According to r²SCAN, Th3CN2 (No. 164) has a modulus of rigidity of 88 GPa and a Young's modulus of 225 GPa. According to r²SCAN, the (100) surface of La2Tm3Ru2 (P-1) has a work function φ of 2.65 eV. According to r²SCAN, CsSr2LaRu4Ir4Si4As4 (No. 123) has a mean specific surface energy of the Wulff polyhedron of 0.70 J m⁻², a Wulff area fraction of the main facet family of 67 %, an equilibrium crystal shape (ECS) flatness of 4.11, an elongation of the equilibrium crystal shape of 1, a Wadell sphericity of the Wulff polyhedron of 0.67 and an energy of formation of a 5 nm nanocrystal of -0.679 eV/atom. According to r2SCAN+rVV10, Zr2O2SeS (No. 99) has a cell volume per atom of 14.3 Å^3/atom. According to HSE, InSbO2F4 (No. 14) has a calculated band gap of 3.12 eV. At the r²SCAN level, Mg3Hf5O13 (No. 148) shows a modulus of rigidity of 86 GPa and a Young's modulus of 225 GPa. According to r²SCAN, ScAlTe3 (Cmc21) has a net magnetization of 0.00 μ_B/atom. At the r2SCAN+U+rVV10 level, Sr2CuO2I2 (No. 128) shows a cell volume per atom of 24.3 Å^3/atom. According to RPBE, the CaTb3Y12N16 (1 0 0) surface (No. 123) has a RPBE adsorption energy of H of -0.92 eV, a RPBE adsorption energy of Cl of -3.26 eV and a ΔE_H* − ΔE_Cl* (RPBE) of 2.34 eV. According to r2SCAN+rVV10, the (001) surface of Zr8C2N (C2/m) has a work function φ of 4.20 eV. According to r²SCAN, the HfSe (11-22) surface (No. 187) has an E_surf of 1.55 J m⁻². According to r²SCAN, CsKHf4Sb4ON (No. 123) has an incompressibility of 42 GPa. According to HSE, PbPtSnO6 (No. 102) has a calculated band gap of 1.95 eV. At the r2SCAN+rVV10 level, the Ba2InAs2F (1 0 1) surface (No. 122) shows an E_surf of 0.63 J m⁻². At the RPBE level, the ScPtGa2 (1 1 2) surface (No. 63) (slab: large) shows a RPBE adsorption energy of C of 2.10 eV, a RPBE Ead(CO) of -0.67 eV and a difference in adsorption energy (C minus CO) calculated with the RPBE functional of 2.77 eV. At the r²SCAN level, RbZnP (No. 194) shows a formation enthalpy of -0.55 eV/atom. According to r²SCAN, half-Heusler HfCoAs has an incompressibility of 171 GPa. According to r²SCAN, the Cu2ZnSiSe2S2 (1 0 0) surface (No. 5) (remark: may be polar) has an E_surf of 1.13 J m⁻². At the DD-r2SCANH with spin-orbit coupling level, SrCuN (No. 62) shows a calculated band gap of 1.05 eV. According to r²SCAN, the Fe4AsP3 (0 1 1) surface (No. 6) (remark: on the AsP side of (011), next to Fe) has a H2 dissociation barrier starting from the gas-phase molecule at the r2SCAN level of 0.18 eV, an energy barrier for H2 dissociation from the molecularly adsorbed state (r²SCAN) of 0.34 eV and a r²SCAN transition state energy for dissociative chemisorption of H2 of 0.18 eV. According to r2SCAN+U, Fe2Cr3O12 (No. 2) has a cell volume per atom of 13.4 Å^3/atom. According to r²SCAN, Ag2ZrO3 (No. 12) has a modulus of rigidity of 22 GPa and a Young's modulus of 63 GPa. According to r2SCAN+U, BeCo3Al8O16 (P63mc) (remark: the magnetic order is undecided) has a maximum local magnetic moment of 2.59 Bohr magnetons, a magnetic polarization J of 0.14 T and a magnetic energy difference ΔE = E_other − EFM (lowest-energy other order) of -7 meV per magnetic atom. At the r²SCAN level, Na3Y4AgSe6S2 (No. 10) shows a modulus of rigidity of 25 GPa and a Young's modulus of 63 GPa. According to r²SCAN, Mn2Pt2SbSe (P-4m2) has a modulus of rigidity of 22 GPa and a Young's modulus of 63 GPa. According to r²SCAN, silver antimonate (AgSbO3) (No. 195) (spin-unpolarized) has a cell volume per atom of 13.7 Å^3/atom. As measured, AgSbO3 (Fd-3m) has a volume of 13.44 Å³/atom (298 K, diffraction). At the r²SCAN level, the TiGeSi (1 1 1) surface (No. 43) shows an E_surf of 1.53 J m⁻². According to r2SCAN+rVV10, NaDyO2 (No. 141) has a CB to CB+1 separation ΔE at the CBM k-point of 0.03 eV, a minimum VB1–VB2 splitting over states near the VBM of 0.00 eV, a minimum eigenvalue of the hole effective-mass tensor of 0.66 m0, a highest hole effective mass in any crystal direction of 38.35 m0, an energy separation between the VBM and the opposite-spin valence band edge of 0.00 eV and an energy separation to the next band at the valence band maximum of 0.00 eV. At the r²SCAN level, BiRu2O6 (No. 162) shows a net magnetization of 0.00 μ_B/atom. According to HSE06+D3, TlIn7P8S32 (I-4) has a net magnetization of 0.00 μ_B/atom. At the r²SCAN level, WRh4Zn3 (P4/mmm) shows a density of 11.98 g/cc, a decomposition energy (negative if stable) of 14 meV atom⁻¹, an E_coh of 4.68 eV/atom and an electronic density of states at the Fermi level N(EF) of 0.28 per eV per atom. According to GGA-PBEsol, TaWBC (No. 63) has a density of 15.16 g/cc, a decomposition energy (negative if stable) of -24 meV atom⁻¹ and an electronic density of states at the Fermi level N(EF) of 0.25 per eV per atom.